3R-tungsten disulfide, nanosheet, 3L
functional: DFT (LDA)
remark: doubtful
ionisation energy: 5.25 eV
observed: WS2 (R3m): ionisation energy 5.74 eV (film, 1 layer)

In₂Au₃Sb₅ (space group R3m, No. 160)
functional: DFT-PBEsol
density of states within about 0.2 eV of the Fermi energy: 0.591 states/eV per atom

NiFe (space group Pmma, No. 51), (001)-oriented surface, slab thickness = 8.6 Å
functional: DFT-r2SCAN
E_surf: 2.10 J m⁻²

In₂GaAlAs₃P (space group Cm, No. 8)
functional: PBE0@PBE
computed energy band gap: 1.87 eV

Ti₆CSi₂ (space group P-62m, No. 189)
functional: DFT-PBEsol
density of states within about 0.4 eV of the Fermi energy: 0.562 states/eV per atom

antimony telluride (Sb₂Te₃), nanosheet
functional: LAK
ionisation energy: 5.01 eV

hexagonal close-packed palladium, (10-10)-oriented surface, slab thickness = 19.2 Å
functional: BLYP
remark: doubtful
computed energy band gap: 0.00 eV
observed: bulk Pd (Fm-3m): band gap 0 eV (a metal, no gap)

cubic gallium antimonide, (110)-oriented surface, slab thickness = 8.6 Å
functional: DFT-HSE06
electron affinity χ: 3.74 eV
observed: electron affinity 4.06 eV (single crystal, (110) face, photoelectric threshold minus gap)

mercury (Hg) (space group P6/mmm, No. 191), (11-20)-oriented surface, slab thickness = 14.0 Å
functional: DFT-PBE
avg. NN distance rNN: 3.273 Å
height difference between the highest and lowest nuclei in the film: 11.55 Å
minimum atomic pair distance r_min: 3.194 Å

cubic LuCu₅, zinc atom occupying a copper lattice site (6-fold site), on 1 of 20 sublattice sites
functional: PET-OMAD-S (machine-learned potential)
energy of substitution: -0.29 eV

Mo₂Ta₂S₇Se (space group P3m1, No. 156), neutral missing molybdenum atom (site 2 of 2), 36-site supercell
functional: PBE+D3(BJ)
mean outward NN displacement Δr around the defect: 0.028 Å
max. displacement of host atoms: 0.316 Å

Al₆As₂PSb₃ (space group P31m, No. 157)
functional: DFT-PBEsol
K0: 62 GPa